Calculations on MnFeCu4Ga6 (space group I4/mmm, No. 139) with DFT-PBEsol yield a formation energy per atom of -0.05 eV/atom.

With rVV10, we obtain for an ultrathin sheet of Hf2S3Se (space group P21/m, No. 11) (2L) an energy of cleavage of 0.38 J/m².

Calculations on a (100)-oriented film of ScCoC2 (t ≈ 12 Å, outermost Co atoms replaced with Ir) with HISS yield a calculated energy gap of 0.00 eV.

With GAM, we obtain for Sc2As (space group P-62m, No. 189) a density of states within about 0.4 eV of the Fermi energy of 1.013 states/eV per atom.

Calculations on Mn3NiSe6 (space group R-3, No. 148) with DFT-PBEsol yield a formation energy per atom of -0.40 eV/atom.

Calculations on an ultrathin sheet of In2Ga2S3Te3 with DFT-PBEsol (remark: doubtful) yield an ionisation energy of 4.94 eV.

Calculations on KRbCl4F2 (space group P4/mmm, No. 123) with HSE12 yield a calculated energy gap of 4.70 eV.

With r2SCAN+SOC, we obtain for the (001) surface of LaY4P5 (space group Immm) (10.0 Å film) a calculated energy gap of 0.00 eV.

With DFT-PBEsol, we obtain for neutral V_{O} in K2LaO6I (space group Fm-3m, No. 225) (calculated in a cell of 40 atoms) a calculated max. energy gap near E_F of 1.499 eV and a calculated gap between the highest occupied and lowest unoccupied levels of 1.499 eV.

Calculations on a neutral B interstitial in Pd2AuAg2In2 (space group C2/m) (28-atom cell) with DFT-r2SCAN yield a maximum host-atom displacement of 0.388 Å.

With DFT-PBEsol, we obtain for the (11-20) face of SrAg2Te2 (space group P-3m1, No. 164) (d_slab = 13.9 Å) an electron affinity (EA) of 3.22 eV.

Calculations on TiNb3 (space group Fm-3m) with DFT-r2SCAN yield a lattice parameter along the a axis of 6.572 Å, a density ρ of 7.643 g/cm³, a mean nearest-neighbour distance of 2.846 Å and a shortest nearest-neighbor distance of 2.846 Å.

Calculations on the (100) face of RhPd3 (space group I4/mmm, No. 139) (d_slab = 3.9 Å) with DFT (LDA) yield a total magnetic moment per atom of 0.00 Bohr magnetons per atom.

With DFT-HSE06, we obtain for beta-BiFeO3 (space group Pnma, No. 62) (remark: not the ground state) a mean atomic volume of 12.0 Å³ per atom. In the lab, BiFeO3 (R3c) shows a volume of 12.36 Å³/atom (296 K, diffraction).

Calculations on a neutral Sn vacancy in CrRh2Sn (space group I4/mmm) (32-atom cell, from the pure elements) with DFT-PBEsol yield a defect formation energy of 3.79 eV.

With DFT-HSE06, we obtain for the (100) face of Ta4Cr (space group I4/m, No. 87) (d_slab = 3.6 Å) (remark: doubtful: it includes the strain energy of another functional's geometry) a surface formation energy of 2.31 J/m².

Calculations on the (11-20) face of In2O3 (space group R-3, No. 148) (d_slab = 8.3 Å) with DFT-r2SCAN yield an electron affinity (EA) of 5.42 eV. When In2O3 (Ia-3) is measured, the electron affinity is 4.5 eV.

Calculations on As substituting for O (site 5 of 5) in Ba2NiTe4O10Cl2 (space group P-1) (1 in 20) with DFT-r2SCAN (remark: doubtful) yield a ΔE_sub of 4.58 eV.

With DFT-PBEsol, we obtain for the (001) face of AuAg6Zn2 (space group C2/m, No. 12) (d_slab = 9.5 Å) a density of states within about 0.2 eV of the Fermi energy of 0.273 states/eV per atom.

With DFT-HSE06, we obtain for the (010) face of Ge4SeTe3 (space group P2/c, No. 13) (d_slab = 16.5 Å) an ionisation energy of 4.70 eV.

With DFT-r2SCAN, we obtain for neutral Cd_{i} in Cd4HgZnS6 (space group P3m1, No. 156) (calculated in a cell of 36 atoms) a maximum host-atom displacement of 1.551 Å.

With DFT (LDA), we obtain for Hg_{Ag} in Ag2MnF5 (space group C2/c, No. 15) (sublattice concentration 1/8) a total magnetization of the cell of 1 μ_B and a highest spin moment of any atom of 3.822 μ_B.

With rev-vdW-DF2, we obtain for Hf_{Ta} in Ta4Mo5 (space group I4/mmm, No. 139) (sublattice concentration 1/12) (remark: doubtful: it includes the strain energy of another functional's geometry) a ΔE_sub of 0.38 eV.

With DFT-PBEsol, we obtain for MgHgZn6SeSTe6 (space group Cm, No. 8) a harmonic mean of the directional hole effective masses of 0.192 mₑ and a mixing enthalpy with respect to Cm Mg2Zn6SeSTe6 and Cm Hg2Zn6SeSTe6 of -2.189 meV/atom.

Calculations on the (10-10) face of ScZrIn (space group P63/mmc, No. 194) (d_slab = 8.6 Å) with r2SCAN+D3(BJ)-ATM yield a surface formation energy of 1.61 J/m².

With EAM (force field), we obtain for W4Mo3 (space group C2/m, No. 12) a minimum optical phonon frequency ω_min at the Γ point (imaginary modes negative) of 98.32 cm-1.

Calculations on the (11-20) face of In5P4As (space group R-3m, No. 166) (d_slab = 3.9 Å) with DFT-r2SCAN yield a density of states within about 0.2 eV of the Fermi energy of 0.186 states/eV per atom.

Calculations on neutral V_{Cl} in Al2Te2ClBr (space group Cm, No. 8) (calculated in a cell of 36 atoms) with PBEsol+SOC yield a total magnetization of the cell of 0.997 μ_B, a highest spin moment of any atom of 0.174 μ_B and a maximum absolute m_orb over all atomic sites of 0.008 μ_B.

Calculations on TaMoRu2Ni2Si6 (space group Cm, No. 8) with mBEEF yield a density of states within about 0.4 eV of the Fermi energy of 0.378 states/eV per atom.

Calculations on Zr3TiPd12 (space group P-3m1, No. 164) with DFT-r2SCAN yield a density of states within about 0.4 eV of the Fermi energy of 0.256 states/eV per atom and a mixing enthalpy with respect to P63/mmc TiPd3 and P63/mmc ZrPd3 of 6.510 meV/atom.

With vdW-DF2, we obtain for Ba3Ag2 (space group R-3, No. 148) a density of states within about 0.4 eV of the Fermi energy of 1.015 states/eV per atom.

Calculations on neutral P_{Ga} (site 2 of 5) in In3Ga5P8 (space group Cm, No. 8) (supercell size: 48 atoms, reference: pure elements) with DFT-PBEsol yield a defect formation energy of 2.56 eV.